Computed values

compound	space group	case	functional	remark	result	experiment
WMoC2	Pmm2	-	PBE	-	mean density of states in a window of roughly ±0.2 eV centred on E_F 0.191 states/eV per atom; mean magnitude of the group velocity on the Fermi surface 4.931 10⁵ m/s	-
NaCuSe	P4/nmm	+2% uniaxial strain along [110]	r2SCAN	-	wavenumber of the lowest-lying optical phonon at the Brillouin zone centre (negative if imaginary) 41.70 cm-1	-
beta-Sn3N4	P63/m	-	PBE	doubtful	Hill-averaged shear modulus G_H 34.44 GPa; Young's modulus (Voigt–Reuss–Hill average) 93.35 GPa; elastic tensor component C11 142.3 GPa; elastic tensor component C12 97.08 GPa; elastic tensor component C13 63.96 GPa; elastic tensor component C33 241.3 GPa	Sn3N4 (γ, spinel, Fd-3m): shear modulus 64 GPa (nanoindentation)
L10 PdFe	P4/mmm	-	PBEsol	-	magnetization M 1.6 Bohr magnetons per atom	Fe0.5Pd0.5 (alloy, Fm-3m): saturation moment per atom 1.604 μB
Al2ScYO6	Imm2	-	mBJ	-	electron band mass 1.92 m0	-
AlGa2PAs2	Pm	-	MACE-MPA-0 (machine-learned potential)	-	Debye temperature derived from elastic moduli 352.3 K	-
rutile TiO2	-	-	r2SCAN	doubtful	wavenumber of the lowest-lying optical phonon at the Brillouin zone centre (negative if imaginary) 77.01 cm-1	-
W2Ti3Si3	P63/mcm	-	PBEsol	-	calculated electronic band gap 0.0 eV	-
Nb2Si3C5	R3m	-	LDA	-	atomic volume 12 Å^3/atom	-
InGaSe2	P63mc	-	optB88-vdW	without LO-TO splitting	highest optical phonon frequency at Γ 246 cm-1	-
Zn3S2Se	P3m1	(11-20) in-plane biaxial strain of +2.4%, no out-of-plane cell relaxation	LDA	-	calculated electronic band gap 0.9 eV	-
rocksalt AgCl	Fm-3m	+1.6% uniaxial deformation along [001]	GFN1-xTB (tight binding)	-	ΔE vs. the undeformed cell 1.325 meV per atom; tension-positive uniaxial stress 1.199 GPa	-
Nb2TiVO8	Cm	+0.75% uniaxial strain along [001]	LDA	-	magnetization M 0.2 Bohr magnetons per atom	-
Al2TeSe	R3m	-	PBE+D3(BJ)	-	atomic volume 27 Å^3/atom	-
rock-salt SnTe	Fm-3m	-	LDA	-	atomic volume 30 Å^3/atom	volume 31.45 Å³/atom (diffraction)
Zn2SeS	P-4m2	(001) in-plane biaxial strain of +2%, no out-of-plane cell relaxation	HSE06	-	calculated electronic band gap 2.3 eV	-